Computed values

Calculations on CaCl2 [Fm-3m] with r2SCAN yield a Poisson's ratio (Voigt–Reuss–Hill average) of 0.348, a longitudinal wave velocity of the polycrystalline aggregate of 5.080 km/s, a polycrystalline shear wave velocity of 2.451 km/s and a Debye temperature derived from elastic moduli of 280.3 K.
With PBE, we obtain for B2 ScAl [Pm3̄m, No. 221] a Poisson's ratio (Voigt–Reuss–Hill average) of 0.275.
Calculations on gamma-VH2 [Fm-3m] with PBEsol yield a Poisson's ratio (Voigt–Reuss–Hill average) of 0.281, a longitudinal wave velocity of the polycrystalline aggregate of 8.124 km/s, a polycrystalline shear wave velocity of 4.486 km/s and a Debye temperature derived from elastic moduli of 818.0 K.
With PW91, we obtain for rock-salt VN a Poisson's ratio (Voigt–Reuss–Hill average) of 0.283, a longitudinal wave velocity of the polycrystalline aggregate of 9.333 km/s, a polycrystalline shear wave velocity of 5.136 km/s and a Debye temperature derived from elastic moduli of 826.1 K. In the lab, it shows a Debye temperature of 527 K (NaCl type, 298 K, diffraction, X-ray Debye-Waller factors). In the lab, VN (Fm-3m) shows a Poisson's ratio of 0.256 (film, VRH average of measured elastic constants).
With PBE, we obtain for MgCNi₃ [Pm3̄m, No. 221] a Poisson's ratio (Voigt–Reuss–Hill average) of 0.353, a longitudinal wave velocity of the polycrystalline aggregate of 6.377 km/s, a polycrystalline shear wave velocity of 3.042 km/s and a Debye temperature derived from elastic moduli of 456.2 K. When it is measured, the Debye temperature is 287 K (cubic anti-perovskite).
Calculations on Sr₄Te₃Se [Pm3̄m, No. 221] (on the lattice of Ca4Te3Se) with PBEsol yield a Poisson's ratio (Voigt–Reuss–Hill average) of 0.305, a longitudinal wave velocity of the polycrystalline aggregate of 4.375 km/s, a polycrystalline shear wave velocity of 2.316 km/s and a Debye temperature derived from elastic moduli of 248.4 K.
With MACE-MPA-0 (machine-learned potential), we obtain for cubic SrTiO₃ (started as Pmmm) a Poisson's ratio (Voigt–Reuss–Hill average) of 0.242, a longitudinal wave velocity of the polycrystalline aggregate of 8.003 km/s, a polycrystalline shear wave velocity of 4.668 km/s and a Debye temperature derived from elastic moduli of 668.4 K. Experimentally, it has a Poisson's ratio of 0.23, a longitudinal speed of sound of 8.029 km/s (perovskite, cubic, 298 K, Hill average of single-crystal constants, ultrasonic pulse), a transverse speed of sound of 4.78 km/s (perovskite structure, polycrystal) and a Debye temperature of 433 K (oxygen-deficient, n-type).
Calculations on CsMgF₃ [Pm3̄m, No. 221] with PBEsol yield a Poisson's ratio (Voigt–Reuss–Hill average) of 0.257, a longitudinal wave velocity of the polycrystalline aggregate of 5.105 km/s, a polycrystalline shear wave velocity of 2.919 km/s and a Debye temperature derived from elastic moduli of 394.9 K.